Lattice constant a: theory against experiment

KMnAs (P4/nmm). Calculations give 4.175 Å with GGA-PBEsol. Experiment gives 4.382 Å (powder, 14 K, neutron diffraction) and 4.391 Å (neutron powder diffraction).

PrNi4B (P6/mmm). Calculations give 5.07 Å with GGA-PBE. Experiment gives 5.063 Å (298 K), 5.071 Å (298 K) and 5.065 Å (298 K).

hexagonal Laves phase TaCr2. Calculations give 4.869 Å with r²SCAN, 4.89 Å with GGA-PBE and 4.839 Å with GGA-PBEsol. In the lab it is 4.925 Å (C14).

LaNiIn (P-62m). Calculations give 7.515 Å with r²SCAN. Experiment gives 7.613 Å (Fe2P type) and 7.591 Å.

PrCoGe3 (I4mm). Calculations give 4.234 Å with GGA-PBEsol. Measurements give 4.309 Å (single crystal, 300 K, single-crystal X-ray diffraction).

Tl2TiF6 (P-3m1). Calculations give 5.877 Å with GGA-PBEsol, 5.917 Å with r²SCAN and 6.032 Å with GGA-PBE. Experiment gives 5.961 Å (powder X-ray diffraction).

Sc3GaC (Pm-3m). Calculations give 4.434 Å with GGA-PBEsol and 4.483 Å with GGA-PBE. Experiment gives 4.47 Å (powder).

B11 TiAg. Calculations give 2.914 Å with GGA-PBE, 2.838 Å with DFT-LDA and 2.885 Å with HSE. In the lab it is 4.11 Å (tP4) and 2.903 Å.

KBrF6 (R-3). Calculations give 7.566 Å with GGA-PBEsol and 7.48 Å with r²SCAN. Experiment gives 7.445 Å (K[AsF6] type, single crystal, 100 K, single-crystal XRD).

Ta5As4 (I4/m). Calculations give 9.901 Å with GGA-PBE and 9.787 Å with GGA-PBEsol. In the lab it is 9.797 Å (single crystal, diffraction).

Cs3ZnCl5 (I4/mcm). Calculations give 9.131 Å with GGA-PBEsol. Experiment gives 9.242 Å (292 K, diffraction).

CaC2-type CaO2. Calculations give 3.286 Å with GGA-PBE. In the lab it is 5.01 Å (C11, CaC2 type, face-centred tetragonal cell), 3.54 Å (C11) and 3.55 Å (C11).